Calculated properties

trigonal GaAl₃N₃Bi [P3m1]
functional: BEEF-vdW
energy of formation: -0.85 eV/atom

rhombohedral thallium lead bromide TlPbBr₃ [R3c]
functional: BEEF-vdW
energy of formation: -1.12 eV/atom

WPtS3Se [Cm]
functional: rVV10
energy of formation: -0.34 eV/atom

trigonal hafnium iron sulfide HfFeS₂ [P-31m]
functional: optPBE-vdW
remark: not the ground state
energy of formation: -0.94 eV/atom

orthorhombic Pt₂Ir₂Ba₄C₃N [Fmmm]
functional: PET-OMat-S (machine-learned potential)
energy of formation: -0.24 eV/atom

tetragonal silver indium gallium selenide Ag₂InGaSe₄ [I-4]
functional: DFT-r2SCAN
energy of formation: -0.54 eV/atom

tetragonal La-Sc-In-Ga compound La₂Sc₄InGa₅ [I4/mmm]
functional: DFT-PBEsol
energy of formation: -0.59 eV/atom

hexagonal Hf-Zr-Al compound Hf₂Zr₂Al₃ [P6/mmm]
functional: DFT-PBEsol
energy of formation: -0.42 eV/atom

BaCa4Mg [P4/mmm]
functional: DFT-HSE06
remark: doubtful: it relaxed to a cell whose proportions differ from the given one's by over 8%
energy of formation: -0.01 eV/atom

Cs4Si2AsP3 [Cm]
functional: r²SCAN+D4
remark: doubtful: it includes the strain energy of another functional's geometry
energy of formation: -0.60 eV/atom

tetragonal Fe-Pd compound FePd₃ [P4/mmm]
functional: MACE-MPA-0 (machine-learned potential)
energy of formation: -0.10 eV/atom
lab value: FePd3 (Pm-3m): formation enthalpy = -63.99 kJ/mol (high-temperature direct synthesis calorimetry)

MgHg5SSe5 [Cm]
functional: DFT-HSE06
energy of formation: -0.42 eV/atom